1. Co2FePd (P21/m), -1.5% isotropic strain within the (001) plane: PBEsol longest Fe bond length in the first coordination shell 2.614 angstrom, strain perpendicular to the (001) plane 2.361 %
2. C2Hf5N3 (C2/m): LDA E_f -1.95 eV atom⁻¹
3. C2MoTi (R-3m): LDA electronic density of states near the Fermi level (within about 0.2 eV) 0.326 states/eV per atom, average band velocity magnitude at EF 5.378 10⁵ m/s
4. half-Heusler yttrium platinum bismuth, under uniaxial strain of -2% in the [111] direction: PBE lattice parameter along the a axis 6.728 angstrom, theoretical density 10.75 g/cc, average distance from each atom to its closest neighbor 2.879 angstrom, smallest first-neighbour distance of yttrium 2.879 angstrom, longest Y bond length in the first coordination shell 2.925 angstrom, average strain perpendicular to the loading direction 0.615 % [measured: unstrained YPtBi (half-Heusler, F-43m): a = 6.65 Å (powder X-ray diffraction)]
5. MgMnS2 (R3m): SevenNet-0 (machine-learned potential) (remark: not the ground state) bulk modulus 53 GPa
6. NbP (F-43m): revPBE E_f -0.09 eV atom⁻¹
7. rocksalt neodymium monosulfide: LDA magnetic moment 1.89 μ_B/atom
8. 3C-aluminium nitride, uniaxial strain ∥ [111]: +2.4%, transverse dimensions constant: GW (G0W0@PBE) computed E_gap 4.53 eV [measured: unstrained AlN (zincblende, F-43m): band gap 5.34 eV]
9. HfO8Ti2Zr (C222), under uniaxial strain of +2% in the [010] direction: PBE0 computed E_gap 4.53 eV
10. cadmium dichloride (R-3m), +2% isotropic strain within the (0001) plane: revPBE+D3(BJ) computed E_gap 3.30 eV [measured: unstrained CdCl2 (R-3m): band gap 6.4 eV (single crystal, near-normal-incidence reflectance)]
11. K2NbO6Ta (P4/mmm), at 2 gigapascals: PET-MAD-S 1.6+D3(BJ) (machine-learned potential) volume 12.5 Å^3/atom
12. PdCu2AuSn2 (I4mm): PBE electronic density of states near the Fermi level (within about 0.2 eV) 0.312 states/eV per atom